{"formula": "α-ZnP2", "sg": "P43212", "xc": "HSE06", "calculated minimum direct band gap [eV]": 2.28, "observed": "smallest direct gap 2.46 eV (at an unstated temperature)"}
{"formula": "Li₄OBrCl", "sg": "P4/nmm, No. 129", "xc": "HSE06", "calculated minimum direct band gap [eV]": 6.55, "calculated band gap with SOC [eV]": 6.28}
{"formula": "La₅B₄N₉", "sg": "Pbcm, No. 57", "xc": "HSE06", "calculated minimum direct band gap [eV]": 2.20, "calculated band gap with SOC [eV]": 2.20}
{"formula": "2H-AlN", "xc": "HSE06", "calculated minimum direct band gap [eV]": 5.60, "observed": "band gap 6.2 eV (2H, direct)"}
{"formula": "BeGeN₂", "sg": "I4̄2d, No. 122", "xc": "HSE06", "calculated minimum direct band gap [eV]": 4.52, "calculated band gap with SOC [eV]": 4.45, "observed": "BeGeN2 (Pmc21): band gap 4.9 eV (powder, diffuse reflectance)"}
{"formula": "MgZnSe2", "sg": "Pna21", "xc": "HSE06", "calculated minimum direct band gap [eV]": 3.13, "calculated band gap with SOC [eV]": 2.99}
{"formula": "Li₂Si₂O₅", "sg": "P2/c, No. 13", "xc": "HSE06", "calculated minimum direct band gap [eV]": 7.36}
{"formula": "Er2Pt2O7", "sg": "Fd-3m", "xc": "HSE06", "remark": "4f levels left out", "calculated minimum direct band gap [eV]": 3.73, "calculated band gap with SOC [eV]": 3.16}
{"formula": "Sr₃GeN₃", "sg": "R3̄, No. 148", "xc": "HSE06", "calculated minimum direct band gap [eV]": 1.17}
{"formula": "orthorhombic MgSiN₂", "xc": "HSE06", "calculated minimum direct band gap [eV]": 6.01, "observed": "MgSiN2 (Pna21): smallest direct gap 6.35 eV (film, optical transmittance)"}
{"formula": "lead indium tin sulfide (PbIn₃₂Sn₈S₃₁)", "sg": "R3, No. 146", "xc": "r²SCAN", "calculated minimum direct band gap [eV]": 1.06, "calculated band gap with SOC [eV]": 0.87}
{"formula": "In₄Zn₂Se₇S", "sg": "R3m, No. 160", "xc": "r²SCAN", "calculated minimum direct band gap [eV]": 0.90}
{"formula": "Zn2InGaAl2Sn2N8", "sg": "Pc", "xc": "HSE06", "calculated minimum direct band gap [eV]": 2.34}
{"formula": "KSnIBr2", "sg": "Pnma", "xc": "r²SCAN", "calculated minimum direct band gap [eV]": 1.39, "calculated band gap with SOC [eV]": 1.16}
{"formula": "yttrium magnesium gallium oxide (YMgGaO₄)", "sg": "Pnma, No. 62", "xc": "HSE06", "calculated minimum direct band gap [eV]": 5.61}
{"formula": "GaCuGeSiP₄", "sg": "I4̄, No. 82", "xc": "HSE06", "calculated minimum direct band gap [eV]": 1.66, "calculated band gap with SOC [eV]": 1.47}